Calculated properties

According to HSE06+D3, LuOBr in R-3m has a calculated band gap E_g of 5.06 eV.
According to DFT (PBE), Fe2NiPd in P4/mmm has a volume per atom of 12.6 Å^3/atom.
At the DFT (r2SCAN) level, Rb2Ni3S4 in Fmmm shows a net magnetization of 0.00 Bohr magnetons per atom.
According to DFT (r2SCAN), TlCoO2 in R32 has a net magnetization of 0.00 Bohr magnetons per atom.
At the hybrid DFT (HSE06) level, CaTiTeO6 in Pc shows a calculated band gap E_g of 3.67 eV.
At the DFT (PBE) level, Ni9Ga in P4/m shows a net magnetization of 0.41 Bohr magnetons per atom.
In the lab, AlAsO4 (trigonal, P3121) shows a density of 3.36 g/cm³ (293 K, X-ray density). According to DFT (r2SCAN), AlAsO4 in I-4 has a mass per unit volume of 2.82 g/cc, a formation energy with respect to competing phases of 13 meV per atom and a cohesion energy of 5.13 eV atom⁻¹.
At the r²SCAN+U+rVV10 level, Ti2O3 in I213 shows a net magnetization of 0.40 Bohr magnetons per atom.
According to DFT (r2SCAN), USiB in Pnma has a largest atomic magnetic moment of 1.95 Bohr magnetons, a volume magnetization μ_0M of 0.00 T, an absolute DOS spin polarization at E_F of 0.0 % and an energy advantage of parallel spin alignment over the best alternative arrangement of -12 meV per magnetic atom.
According to DFT (r2SCAN), Lu2YAl3 in P-3m1 has a mass per unit volume of 6.53 g/cc, a formation energy with respect to competing phases of 37 meV per atom, a cohesion energy of 4.34 eV atom⁻¹ and a DOS at E_F of 0.34 per eV per atom.
Experimentally, SbF3 (Ama2) has a volume of 16.76 Å³/atom (diffraction). According to r²SCAN+D3, SbF3 in Ama2 has a volume per atom of 15.9 Å^3/atom.
According to DFT (PBE), HfWOs in Cmmm has a net magnetization of 0.00 Bohr magnetons per atom.
According to DFT (r2SCAN), BiCuW2O8 in P-1 has an E_form of -1.89 eV atom⁻¹.
At the r²SCAN+U level, BiCr2O6 in P-31m shows a volume per atom of 11.5 Å^3/atom.
At the DFT (r2SCAN) level, Rb3AcF6 in P21/c shows a volume per atom of 23.0 Å^3/atom.
According to DFT (r2SCAN), V5Si3N in P63/mcm has a net magnetization of 0.00 Bohr magnetons per atom.
According to r²SCAN+rVV10, TiNbSe4 in P2/m has a mass per unit volume of 5.73 g/cc, a formation energy with respect to competing phases of 28 meV per atom, a cohesion energy of 4.88 eV atom⁻¹ and a DOS at E_F of 0.42 per eV per atom.
At the r²SCAN+rVV10 level, RbFeCl4 in I41/a shows a mass per unit volume of 2.62 g/cc, a formation energy with respect to competing phases of 8 meV per atom and a cohesion energy of 3.44 eV atom⁻¹.
At the DFT (PBE) level, RhPd3Pt4 in I4/mmm shows a volume per atom of 15.3 Å^3/atom.
According to PBEsol, Reuss's bound at 300 K, RbKMgF4 in I4mm has a Reuss lower bound on the bulk modulus at T = 300 K from GGA-PBEsol of 37.4 GPa.
At the DFT (r2SCAN) level, CaHfN2 in R-3m shows a shear modulus of elasticity of 141.3 GPa and a Young modulus of 336 GPa.
In experiments on TlBiP2S6 (P21), the band gap is 1.81 eV (optical). According to hybrid DFT (HSE06), TlBiP2S6 in P21 has a calculated band gap E_g of 2.47 eV.
According to DFT (r2SCAN), BaAuSn in P-6m2 has a B_0 of 39 GPa.
At the r²SCAN+U level, V4O4(OH) in P1 shows a mass per unit volume of 4.89 g/cc.
According to DFT (r2SCAN), GdMgBC2 in C2/m has a mass per unit volume of 5.12 g/cc and a cohesion energy of 5.76 eV atom⁻¹.
At the r²SCAN+rVV10 level, KNbSe2 in P63/mmc shows a mass per unit volume of 5.34 g/cc, a formation energy with respect to competing phases of 10 meV per atom and a cohesion energy of 4.47 eV atom⁻¹.
In the lab, ScPO4 (tetragonal, I41/amd) shows a density of 3.7 g/cm³. At the DFT (r2SCAN) level, scheelite ScPO4 shows a mass per unit volume of 4.04 g/cc, a formation energy with respect to competing phases of 107 meV per atom and a cohesion energy of 6.19 eV atom⁻¹.
According to r²SCAN+U+rVV10, Fe2CrBr6 in Pnnm has a volume per atom of 25.4 Å^3/atom.
At the DFT (r2SCAN) level, ReMn7N2 in P4/mmm shows a largest atomic magnetic moment of 4.29 Bohr magnetons, a volume magnetization μ_0M of 0.80 T and an absolute DOS spin polarization at E_F of 33 %.
According to DFT (r2SCAN), EuPt2 in Fd-3m has a shear modulus of elasticity of 62 GPa and a Young modulus of 164 GPa.
In the lab, BiTeBr (P3m1) shows a density of 6.65 g/cm³ (experimental density). According to r²SCAN+rVV10, BiTeBr in P3m1 has a mass per unit volume of 6.57 g/cc, a formation energy with respect to competing phases of -38 meV per atom and a cohesion energy of 2.73 eV atom⁻¹.
At the hybrid DFT (HSE06) level, BaZn2P2 in I4/mmm shows a calculated band gap E_g of 0.49 eV.